First-principles data

SrLaSi4 (P2/c) by MACE-MPA-0 (machine-learned potential) → energy of formation -0.5 eV per atom
α-HgI₂, two-dimensional (2D) nanosheet, 3 layers by LDA (VWN) → theoretical band gap 1.2 eV [lab value: bulk HgI2 (tetragonal, P42/nmc): band gap = 2.13 eV (300 K, direct)]
AsIn₃PSb (P3m1) by DFT (PBEsol) → bulk modulus 53 GPa
C₅Nb₂Ta₃ (C2/m), neutral vacancy on the niobium sublattice (VNb), 30-atom cell, from the pure elements by r2SCAN meta-GGA (remark: doubtful: it includes the strain energy of another functional's geometry) → defect formation energy 3.3 eV
As₅GaIn₄(112̄0) surface (R3m), 4.2 Å film by SevenNet-l3i5 (machine-learned potential) → surface energy 0.4 J/m²
AuGa(001) surface (Pnma), 12.7 Å film by rVV10 (remark: doubtful: it includes the strain energy of another functional's geometry) → surface energy 1.0 J/m²
Al₅As₂PSb₂ (Cm) by DFT (PBEsol) → mean electron mass 0.33 electron masses
Y3C2I (P-3m1), N substituting for C, 1 in 8 by r2SCAN meta-GGA → lattice constant a 3.723 Å, lattice constant c 10.36 Å, mean distance from the doped site to its 6 nearest neighbours 2.546 Å, change in volume per atom -1.282 %
C₂GeSi₂Sn (I4̄m2), neutral vacancy on the silicon sublattice (VSi), 30-atom cell, from the pure elements by MACE-MPA-0 (machine-learned potential) (remark: doubtful: it relaxed to a cell whose proportions differ from the given one's by over 8%) → defect formation energy 1.4 eV
Cs₂F₆NaSc(110) surface (Fm3̄m), 12.1 Å film by DFT (PBE) → theoretical smallest direct gap 6.406 eV
Ge₃Sn (P6₃mc), neutral vacancy on the tin sublattice (VSn), 32-atom cell, Sn-rich by DFT (PBE) (remark: doubtful: it includes the strain energy of another functional's geometry) → defect formation energy 1.3 eV
CGeSn₂(112̄0) surface (R3m), 4.0 Å film by RPBE (remark: doubtful: it includes the strain energy of another functional's geometry) → surface energy 0.3 J/m²
InN₃ScY(110) surface (I4mm), 7.0 Å film by r2SCAN+rVV10 → electron affinity 2.6 eV
CdHg₂Se₃Te₃Zn₃ (P31m) by revPBE → energy of formation -0.4 eV per atom
Ca₂HfO₆Zr (R3m) by r2SCAN meta-GGA → volume 14 Å³ per atom
MoP (P3m1), Bi substituting for P, 1 in 18 by DFT (PBE) → lattice constant a 3.272 Å, lattice constant c 3.222 Å, mean distance from the doped site to its 6 nearest neighbours 2.657 Å, change in volume per atom 2.775 %
AlBiNi₂ (Pmn2₁) by DFT-LDA → density of states within about 0.2 eV of the Fermi level 0.532 states/eV per atom
CdNiSe₂(112̄0) surface (R3m), 6.1 Å film by r2SCAN meta-GGA → net moment 0.3 μB per atom
AgCuTi₄(110) surface (P4/mmm), 8.2 Å film by r2SCAN meta-GGA → work function 4.0 eV
Ga4PAs3 (Cm), (010) surface, 4.0 Å film by HSE06@PBE → theoretical band gap 2.3 eV [lab value: Ga4PAs3 (alloy, F-43m): band gap = 1.72 eV (film, photoluminescence)]
BrCl₃LiNa₃ (R3m) by AM05 (remark: doubtful: it includes the strain energy of another functional's geometry) → energy of mixing from Na3LiBr4 and Na3LiCl4 in the P-43m structure 2.426 meV/atom
Zr2TiSe6 (C2/m), sheet, 2 layers by r2SCAN+rVV10 → theoretical band gap 0.3 eV
α-Zr(112̄0) surface (P6₃/mmc), 9.6 Å film by MACE-MPA-0 (machine-learned potential) → surface energy 1.7 J/m² [lab value: Zr (α (hcp), P63/mmc): mean surface energy = 1.9 J/m²]
NbO₄Ti(100) surface (I4̄m2), 3.9 Å film by DFT (PBE) → work function 3.8 eV
GaInSe₂ (P3̄m1), two-dimensional (2D) nanosheet, 2 layers by MACE-MPA-0+D3(BJ) (machine-learned potential) → cleavage energy 0.3 J/m²
GeO₄Si (Cmmm), neutral fluorine interstitial (Fᵢ), 24-atom cell, from the pure elements by DFT (PBEsol) → defect formation energy 3.7 eV
WMoC (P21212) by r2SCAN meta-GGA → theoretical band gap 0.0 eV
Al₃Cu₂Ni, (101̄0) slab, about 7 Å thick ({211} on the underlying cubic axes) by DFT (PBEsol) → lattice constant a 4.132 Å, lattice constant b 5.065 Å, mean distance to the nearest neighbour 2.459 Å, height between the outermost atoms 5.654 Å
GaInSb₂ (Pmn2₁) by r2SCAN meta-GGA (remark: doubtful: the gap is so narrow that the bands may be crossed or inverted) → theoretical smallest direct gap 0.092 eV [lab value: Ga0.5In0.5Sb (alloy, F-43m): band gap = 0.34 eV]
Ga₂S₄Zn, copper-for-zinc substitution (CuZn) in a sheet, 1 in 4 by r2SCAN+D4 → work function 5.0 eV
O₄SnTi(010) surface (Cmmm), 10.0 Å film by DFT (PBE) → ionization potential 7.1 eV
AlAs₄Ga₃ (Amm2), neutral hydrogen interstitial (Hᵢ), 32-atom cell by DFT-LDA → theoretical widest gap near the Fermi level 0.321 eV, theoretical gap between filled and empty levels 0.000 eV [lab value: Ga0.75Al0.25As (alloy, F-43m): band gap = 1.81 eV (film, 300 K, direct, reflectivity)]